Calculated properties

Crystal  Space group  Case  Theory  Remark  Result  measured
HfTiCO  R3m  neutral Hf vacancy, 28-atom cell  GGA-PBE  -  N(E) within ~0.4 eV of E_F 0.329 states/eV per atom  -
monoclinic ordered TiSi₀.₇₅Ge₀.₂₅  P2/m  neutral Ge on the Si site (site 3 of 3), 32 atoms per supercell  GGA-PBE  -  N(E) within ~0.4 eV of E_F 0.579 states/eV per atom  -
CdI2-type PtSe₂  -  neutral native Se interstitial, 27 atoms per supercell  optB88-vdW  -  N(E) within ~0.4 eV of E_F 0.376 states/eV per atom  -
beta-LiPb  Pm-3m  neutral Pb vacancy, 32-atom cell  GGA-PBE  -  N(E) within ~0.4 eV of E_F 0.372 states/eV per atom  -
tetragonal Cd₂Rh  P4/mmm  neutral Cd on the Rh site, 24-atom supercell at -0.8% (001) epitaxial strain  GGA-PBEsol  -  N(E) within ~0.4 eV of E_F 0.361 states/eV per atom  -
triclinic VTiNbTaSe₈  P1̄  -  r²SCAN  -  N(E) within ~0.4 eV of E_F 0.421 states/eV per atom; spin polarisation of the electronic states near the Fermi level 53.03 %; largest local spin magnetic moment μ_spin 1.869 μ_B  -
face-centered cubic Co  -  -  TPSS  -  N(E) within ~0.4 eV of E_F 1.059 states/eV per atom; spin polarisation of the electronic states near the Fermi level -69.98 %; largest local spin magnetic moment μ_spin 1.621 μ_B  Co (cubic close-packed (fcc), nanocrystalline, Fm-3m): ordered moment = 1.8 μB (film, 21.6 nm, for Co, 300 K, SQUID magnetometry)
Ta2Nb5WC2N6  I4mm  -  revTPSS  -  N(E) within ~0.4 eV of E_F 0.414 states/eV per atom  -
TaNbAl6  Cmmm  neutral Nb-on-Ta antisite, under -0.75% of biaxial strain in the (010) plane ({001} on the underlying tetragonal axes), 32-atom cell  GGA-PBE  -  N(E) within ~0.4 eV of E_F 0.159 states/eV per atom  -
trigonal Pt₂HfSeTe₅  P3m1  Bi replacing Te (site 4 of 5), 1/20 substitution  r2SCAN+rVV10  -  N(E) within ~0.4 eV of E_F 0.260 states/eV per atom  -
delta-HfN  -  -  r²SCAN  -  N(E) within ~0.4 eV of E_F 0.297 states/eV per atom  -
monoclinic TiWTa₄C₆  C2/m  -  r2SCAN+rVV10  -  N(E) within ~0.4 eV of E_F 0.315 states/eV per atom  -
trigonal Ga₂NP  P3m1  Te replacing P, 1/9 substitution  r2SCAN+SOC  doubtful  N(E) within ~0.4 eV of E_F 0.067 states/eV per atom  -
A15 AlNb₃  Pm3̄n  Zr replacing Nb, 4.17% Zr substitution  GGA-PBE  doubtful: the average over energy may be far from the value at the Fermi level itself, and can even change the other way  N(E) within ~0.4 eV of E_F 1.257 states/eV per atom  -
triclinic MoVS₄  P1̄  -  rVV10  -  N(E) within ~0.4 eV of E_F 0.556 states/eV per atom  -
orthorhombic ordered Ta₀.₅Nb₀.₅As₀.₅P₀.₅  Imm2  -  r²SCAN  -  N(E) within ~0.4 eV of E_F 0.201 states/eV per atom  -
body-centered cubic W  -  -  GGA-PBEsol  -  N(E) within ~0.4 eV of E_F 0.482 states/eV per atom  -
BaAl4  I4/mmm  -  PBE+D3(BJ)  -  N(E) within ~0.4 eV of E_F 0.265 states/eV per atom  -
SnSi4C3Ge2  Cm  Ga substituting for Si (site 4 of 4), 1 in 12  GGA-PBEsol  -  N(E) within ~0.4 eV of E_F 0.173 states/eV per atom  -
rhombohedral ordered GaP₀.₂Sb₀.₈  R3m  -  GGA-PBE  -  N(E) within ~0.4 eV of E_F 0.062 states/eV per atom  -
SnGe  P-3m1  P substituting for Ge, 1 in 18  GGA-PBEsol  -  N(E) within ~0.4 eV of E_F 0.277 states/eV per atom  -
tetragonal Ta₂AgSb₃  P4̄m2  Mg replacing Ag, 1/4 substitution  GGA-PBE  -  N(E) within ~0.4 eV of E_F 0.481 states/eV per atom  -
trigonal Ir₂RuSi₆  P3̄m1  neutral Si vacancy defect (next to 1 Ir, 3 Ru and 6 Si), 36 atoms per supercell  GGA-PBEsol  -  N(E) within ~0.4 eV of E_F 0.438 states/eV per atom  -
tetragonal In₄CuAg  I422  neutral Ag on the Cu site, 24 atoms per supercell  GGA-PBEsol  -  N(E) within ~0.4 eV of E_F 0.363 states/eV per atom  -
hexagonal Sn₃GaHf₅  P6₃/mcm  -  GGA-PBEsol  -  N(E) within ~0.4 eV of E_F 0.551 states/eV per atom  -
orthorhombic Mo₃NbS₈  Pmm2  vanadium replacing Mo (site 1 of 3), 1/6 substitution  DFT-LDA  doubtful  N(E) within ~0.4 eV of E_F 0.356 states/eV per atom  -
rhombohedral W₄Ta₃  R3  -  WC  -  N(E) within ~0.4 eV of E_F 0.581 states/eV per atom  -
CuAlTe2  R-3m  neutral Cu-on-Al antisite, 28-atom cell  MS2  -  N(E) within ~0.4 eV of E_F 0.433 states/eV per atom  -
monoclinic ordered TiSi₀.₈₇₅Ge₀.₁₂₅  C2/m  Sn replacing Si (site 2 of 5), 1/14 substitution  GGA-PBEsol  -  N(E) within ~0.4 eV of E_F 0.601 states/eV per atom  -
Ti₂CGe MAX phase  P6₃/mmc  Zr replacing Ti, 1/16 substitution  GGA-PBE  doubtful: the average over energy may be far from the value at the Fermi level itself, and can even change the other way  N(E) within ~0.4 eV of E_F 0.419 states/eV per atom  -
orthorhombic SbTe₂I  Pmma  -  vdW-DF-C09  doubtful  N(E) within ~0.4 eV of E_F 0.325 states/eV per atom  -
B2 NiAl  Pm-3m  neutral N interstitial, 32-atom cell  optB86b-vdW  -  N(E) within ~0.4 eV of E_F 0.392 states/eV per atom  -